[HSE06@PBE] skippenite (Bi2Se2Te), ultrathin sheet, 2 monolayers: calculated bandgap = 1.16 eV; vs measured: bulk Bi2Se2Te (alloy, R-3m): band gap 0.25 eV (ARPES at 10-80 K)
[PBE+D3(BJ)] Bi2BrI5, ultrathin sheet: calculated bandgap = 2.63 eV
[PBEsol] trigonal Zn2PI (#156): calculated bandgap = 0.74 eV
[PBEsol] (010)-oriented orthorhombic La2GaAl2As surface (#44), film thickness 6.5 Å: calculated bandgap = 0.00 eV
[r2SCAN] NbMo (Cmmm), (010) surface, 4.6 Å film: calculated bandgap = 0.00 eV
[HSE06] MgO, (001) slab, about 8 Å thick, with tellurium in place of the outermost oxygen: calculated bandgap = 0.00 eV
[HSE06@PBE] monoclinic W2MoS6 (#8), ultrathin sheet, 2 monolayers: calculated bandgap = 1.82 eV
[PBE] (111)-oriented cubic Al surface (#225), film thickness 9.3 Å: calculated bandgap = 0.00 eV; vs measured: bulk Al (Fm-3m): band gap 0 eV (a metal, no gap)
[PBE0@PBE] 3R-MoTe2, ultrathin sheet, 4 monolayers: calculated bandgap = 1.84 eV; vs measured: MoTe2 (1H hexagonal monolayer, P63/mmc): band gap 1.9 eV (monolayer, film, 9 K, scanning tunneling spectroscopy)
[PBE0@PBE] (010)-oriented orthorhombic Ge2N2O surface (#36), film thickness 11.6 Å: calculated bandgap = 3.78 eV
[PBE+D3(BJ)] monoclinic Hf4Se3S5 (#8), ultrathin sheet, layer number N = 1: calculated bandgap = 0.71 eV
[LDA] (10-10)-oriented trigonal AuCuSb2 surface (#164), film thickness 14.8 Å: calculated bandgap = 0.00 eV
[HSE06@PBE] (010)-oriented monoclinic Bi3SbS3Te3 surface (#8), film thickness 4.2 Å: calculated bandgap = 2.40 eV
[HSEsol] geikielite (MgTiO3) (#148), (0001) surface plane, film thickness 9.2 Å: calculated bandgap = 5.33 eV; vs measured: bulk MgTiO3 (geikielite, R-3): band gap 3.7 eV
[r²SCAN+D4] (11-20)-oriented trigonal Al2NP surface (#156), film thickness 15.7 Å: calculated bandgap = 0.91 eV
[LDA] Pb2SSe (P4/mmm): calculated bandgap = 0.17 eV; vs measured: PbS0.5Se0.5 (alloy, Fm-3m): band gap 0.33 eV (300 K)
[PBEsol] orthorhombic BPC2 (#17): calculated bandgap = 0.60 eV
[HSE06@PBE] (100)-oriented polar orthorhombic ZrO2 surface, film thickness 10.6 Å (remark: doubtful: the cells may differ in a second way, such as a distortion that only some of them made, so their differences needn't come from the stated change): calculated bandgap = 5.64 eV; vs measured: bulk ZrO2 (P21/c): band gap 5.5 eV
[LDA] rhombohedral Sn2GeSe6 (#148) (remark: doubtful: the gap is so narrow that the bands may be crossed or inverted): calculated bandgap = 0.04 eV
[HSE06@PBE] hexagonal MoSeTe (#186): calculated bandgap = 1.04 eV
[r2SCAN] (110)-oriented orthorhombic MnCo3 surface (#47), film thickness 6.1 Å: calculated bandgap = 0.00 eV
[LDA] trigonal PbBrI (#156), ultrathin sheet, 3 monolayers: calculated bandgap = 2.07 eV
[HSE06@PBE] Ta2O5 (Cmmm): calculated bandgap = 4.01 eV; vs measured: Ta2O5 (phase not stated): band gap 3.9 eV
[HSE06] (001)-oriented rock-salt RbCl surface (#225), film thickness 16.4 Å: calculated bandgap = 6.01 eV; vs measured: bulk RbCl (Fm-3m): band gap 8.3 eV
[PBE] (110)-oriented cubic YCu surface (#221), film thickness 7.3 Å: calculated bandgap = 0.00 eV; vs measured: bulk YCu (B2 (CsCl type), Pm-3m): band gap 0 eV (a metal, no gap)
[rVV10] monoclinic ZrSnS4 (#10): calculated bandgap = 0.00 eV
[PBEsol] Fe3Pt, (111) slab, about 9 Å thick, with nickel in place of the outermost iron: calculated bandgap = 0.00 eV
[HSE06@PBE] alpha-PbF2 (#62): calculated bandgap = 5.55 eV; vs measured: PbF2 (Fm-3m): band gap 5.84 eV (298 K, reflectance)
[PBEsol] rhombohedral Y2HfB6 (#166): calculated bandgap = 0.00 eV
[HSE06] Li3Bi (P63/mmc), (0001) surface, 8.5 Å film: calculated bandgap = 1.42 eV; vs measured: bulk Li3Bi (Fm-3m): band gap 0.7 eV (thermal gap)
[PBE] (010)-oriented orthorhombic W3MoSi8 surface (#65), film thickness 7.9 Å: calculated bandgap = 0.00 eV
[HSE06] Al5P2As2Sb (Imm2), (010) surface, 4.0 Å film: calculated bandgap = 2.07 eV